formula, symmetry, theory, remark, result, measured
Pt3In5Ga, I-4m2, PET-OMat-S (machine-learned potential), -, elastic constant C44 22.67 GPa, -
InScY2N4, R-3m, PET-OMAD-S (machine-learned potential), -, elastic constant C44 88.37 GPa; Poisson's ratio (Hill average) 0.248; longitudinal speed of sound in a polycrystal 6.953 km/s; transverse speed of sound in a polycrystal 4.023 km/s; elastic Debye temperature 564.9 K, -
Sn4PbSe5, I4/mmm, PBEsol, -, elastic constant C44 17.13 GPa; Poisson's ratio (Hill average) 0.266; longitudinal speed of sound in a polycrystal 3.811 km/s; transverse speed of sound in a polycrystal 2.151 km/s; elastic Debye temperature 238.3 K, -
GaIn2PAs2, P3m1, PBE, -, elastic constant C44 26.51 GPa; Poisson's ratio (Hill average) 0.273; Vickers hardness (empirical estimate) 4.367 GPa; longitudinal speed of sound in a polycrystal 4.310 km/s; transverse speed of sound in a polycrystal 2.409 km/s; elastic Debye temperature 267.2 K, -
InAlSb2, P-4m2, PET-MAD-S 1.6+D3(BJ) (machine-learned potential), -, elastic constant C44 29.98 GPa; Poisson's ratio (Hill average) 0.298; longitudinal speed of sound in a polycrystal 3.918 km/s; transverse speed of sound in a polycrystal 2.101 km/s; elastic Debye temperature 220.9 K, -
LiNaI6O16, P-4, SevenNet-0 (machine-learned potential), -, elastic constant C44 5.35 GPa; highest zone-centre vibration of the computed cell 776.4 cm⁻¹; Poisson's ratio (Hill average) 0.351, -
AuCoZr4, I422, MACE-MPA-0 (machine-learned potential), -, elastic constant C44 27.71 GPa, -
In2PSb, R-3m, MACE-MPA-0 (machine-learned potential), -, elastic constant C44 34.90 GPa; Poisson's ratio (Hill average) 0.324; longitudinal speed of sound in a polycrystal 3.635 km/s; transverse speed of sound in a polycrystal 1.856 km/s; elastic Debye temperature 211.9 K, -
AgCu2AuSn2, I4mm, PET-OMAD-S (machine-learned potential), -, elastic constant C44 10.58 GPa, -
NbTaNa2O6, R3, PBEsol, -, elastic constant C44 53.54 GPa; highest zone-centre vibration of the computed cell 920.0 cm⁻¹; Poisson's ratio (Hill average) 0.277; longitudinal speed of sound in a polycrystal 6.072 km/s; transverse speed of sound in a polycrystal 3.371 km/s; elastic Debye temperature 489.9 K, -
TaVC, P3m1, MACE-MPA-0 (machine-learned potential), -, elastic constant C44 77.58 GPa, -
WSi3C4, P3m1, PET-MAD-S 1.6 (machine-learned potential), -, elastic constant C44 58.30 GPa; Poisson's ratio (Hill average) 0.296, -
Ge4TeSe3, R3m, PET-OMAD-S (machine-learned potential), -, elastic constant C44 34.63 GPa; highest zone-centre vibration of the computed cell 156.4 cm⁻¹; energy of mixing from GeTe and GeSe in the R3m structure 20.55 meV/atom; Poisson's ratio (Hill average) 0.247; longitudinal speed of sound in a polycrystal 3.424 km/s; transverse speed of sound in a polycrystal 1.985 km/s, -
In3Ag2, P-3m1, MACE-MPA-0 (machine-learned potential), -, elastic constant C44 8.75 GPa; Poisson's ratio (Hill average) 0.442; longitudinal speed of sound in a polycrystal 2.602 km/s; transverse speed of sound in a polycrystal 0.842 km/s; elastic Debye temperature 99.22 K, -
rhombohedral MoS2, -, GFN1-xTB (tight binding), doubtful: it relaxed to a cell whose proportions differ from the given one's by over 8%, elastic constant C44 9.08 GPa, "C44 = 16.9 GPa (3-layer polytype, Raman interlayer shear modes)"
CuYOTe, P3m1, MACE-MPA-0 (machine-learned potential), -, elastic constant C44 8.88 GPa; Poisson's ratio (Hill average) 0.367; longitudinal speed of sound in a polycrystal 3.855 km/s; transverse speed of sound in a polycrystal 1.765 km/s; elastic Debye temperature 213.2 K, -
Al5P4As, R3m, PET-OMat-S (machine-learned potential), -, elastic constant C44 40.23 GPa, -
SnGe3S7Se, P3m1, PET-OMAD-S+D3(BJ) (machine-learned potential), -, elastic constant C44 14.33 GPa; highest zone-centre vibration of the computed cell 393.2 cm⁻¹; energy of mixing from Sn4S7Se and Ge4S7Se in the P3m1 structure 19.08 meV/atom, -
SnMg2SiN4, I-4, PET-OMAD-S (machine-learned potential), -, elastic constant C44 113.1 GPa, -
LaY2, P-6m2, PET-OMat-S (machine-learned potential), -, elastic constant C44 15.50 GPa; Poisson's ratio (Hill average) 0.281; longitudinal speed of sound in a polycrystal 3.241 km/s; transverse speed of sound in a polycrystal 1.790 km/s; elastic Debye temperature 182.6 K, -
FeBi2ScO6, R3, SevenNet-0 (machine-learned potential), not the ground state, elastic constant C44 37.84 GPa; Poisson's ratio (Hill average) 0.285, -
Fe2AsI, P-6m2, MACE-MPA-0 (machine-learned potential), -, elastic constant C44 14.12 GPa; Poisson's ratio (Hill average) 0.309; longitudinal speed of sound in a polycrystal 3.371 km/s; transverse speed of sound in a polycrystal 1.773 km/s; elastic Debye temperature 220.2 K, -
CoFeSi4, R-3m, MACE-MPA-0 (machine-learned potential), -, elastic constant C44 42.13 GPa; Poisson's ratio (Hill average) 0.384; longitudinal speed of sound in a polycrystal 6.705 km/s; transverse speed of sound in a polycrystal 2.908 km/s; elastic Debye temperature 415.9 K, -
Ni2Pt2Fe, R-3m, MACE-MPA-0 (machine-learned potential), -, elastic constant C44 51.86 GPa; Poisson's ratio (Hill average) 0.363; longitudinal speed of sound in a polycrystal 4.662 km/s; transverse speed of sound in a polycrystal 2.164 km/s; elastic Debye temperature 305.4 K, -